Simulation summary

| crystal | symmetry | system | lab value | theory | cell volume per atom [Å3/atom] |
|---|---|---|---|---|---|
| Ti₃Pd | Cmcm, #63 | - | - | r²SCAN+SOC | 16.3 |
| SrGaB₂O₆ | R-3, #148 | under biaxial strain of +1% in the (0001) plane | - | hybrid DFT (HSE06) | 11.5 |
| SrNi2Zn2 | Fmmm | - | - | DFT-PBEsol | 16.9 |
| AsPO₂F₆ | P-1, #2 | external pressure of 4 GPa | - | r²SCAN+D3(BJ) | 11.1 |
| wurtzite GaP | - | - | GaP (F-43m): volume 20.24 Å³/atom (diffraction) | GFN1-xTB (tight binding) | 22.5 |
| rock salt ZrN | - | - | volume 11.99 Å³/atom (diffraction) | PET-OMat-S (machine-learned potential) | 12.1 |
| YRhPtPd | Pmmm, #47 | - | - | hybrid DFT (HSE06) | 16.7 |
| In3AlP2As2 | Amm2 | +0.5% uniaxial strain along [001] | - | DFT (r2SCAN) | 25.7 |
| NaMgCuSe₂ | P2/c, #13 | - | - | r²SCAN+SOC | 23.6 |
| PbTi₂SnO₆ | Amm2, #38 | under biaxial strain of +3.6% in the (001) plane | - | DFT (LDA) | 12.3 |
| Cd₄HgSSe₄ | R3m, #160 | under biaxial strain of +1.6% in the (0001) plane | - | DFT-PBEsol | 28.0 |
| VNi₆Bi | P4/mmm, #123 | - | - | DFT-PBEsol | 12.1 |
| KInO₂ | P6₃/mmc, #194 | under biaxial strain of +1% in the (11-20) plane | - | DFT-PBEsol | 14.6 |
| D022 VAl3 | I4/mmm | -0.8% uniaxial strain along [100] | - | hybrid DFT (HSE06) | 14.3 |
| Mg2SiO4 | Fd-3m | - | volume 9.36 Å³/atom (diffraction) | r²SCAN+D3(BJ) | 9.3 |
| MgHfO₃ | R3c, #161 | - | - | WC | 11.4 |